How well do first-principles methods describe Cs3Mo2O6F3 (P63/mmc)?

Volume: calculated: r2SCAN meta-GGA 19.45 Å³/atom | lab: 19.06 Å³/atom (diffraction)